Calculated properties

Chevrel phase LiMo6Se8 (space group R-3) was studied in DFT (r2SCAN), where its formation energy from the elements equals -0.69 eV per atom. Within hybrid DFT (HSE06), tetragonal NaAlTe2 (space group I4/mcm) is found to have a theoretical minimum direct band gap of 2.03 eV. monoclinic B2H6 (space group C2/m) was studied in hybrid DFT (HSE06), where its theoretical band gap Eg equals 6.29 eV. Within DFT (r2SCAN), monoclinic Ti4NbGaTe2 (space group C2/m) is found to have an atomic volume of 17.6 Å³/atom. Eu4H3Cl5 (space group P-42m) was studied in DFT (PBE), where its maximum local magnetic moment equals 6.68 μB, its saturation magnetic polarisation Js equals 1.29 T and its energy of the lowest non-ferromagnetic order relative to the ferromagnetic state equals 1 meV per magnetic atom. Within DFT (PBE), hexagonal LiBaP (space group P6_3/mmc) is found to have a calculated density of 3.78 g/cm3, a formation energy with respect to competing phases of -33 meV/atom and a cohesive energy (E_coh) of 3.28 eV per atom. CuFeF6 (space group R32) was studied in DFT (PBE), where its formation energy from the elements equals -1.80 eV per atom. tetragonal LaPt2CuGe (space group P4/nmm) was studied in DFT (PBE), where its atomic volume equals 19.3 Å³/atom. monoclinic SbB3O6 (space group C2) was studied in hybrid DFT (HSE06), where its theoretical band gap Eg equals 5.24 eV. Within DFT (r2SCAN), Li5Mg2Cd3P5 (space group I-4m2) is found to have a shear modulus of elasticity of 42 GPa and an elastic modulus of 102 GPa. tetragonal UCuP2 (space group I4/mmm) was studied in DFT (r2SCAN), where its net magnetization equals 0.57 μB per atom. In experiments on it, the saturation moment per atom is 0.245 μB (single crystal, magnetisation). orthorhombic LiAlSe2 (space group Pmc2_1) was studied in HSEsol, where its atomic volume equals 22.6 Å³/atom. Within hybrid DFT (HSE06), AgSH (space group P212121) is found to have a theoretical band gap Eg of 2.28 eV. C15 CaAl2 (space group Fd-3m) was studied in DFT (r2SCAN), where its formation energy from the elements equals -0.36 eV per atom. In the lab, CaAl2 (Fd-3m) shows a formation enthalpy of -0.346 eV/atom. orthorhombic Cu2MgO4 (space group Imma) was studied in DFT (r2SCAN), where its net magnetization equals 0.54 μB per atom. CaLuFeO4 (space group P4/nmm) was studied in r2SCAN+U, where its theoretical minimum direct band gap equals 2.68 eV.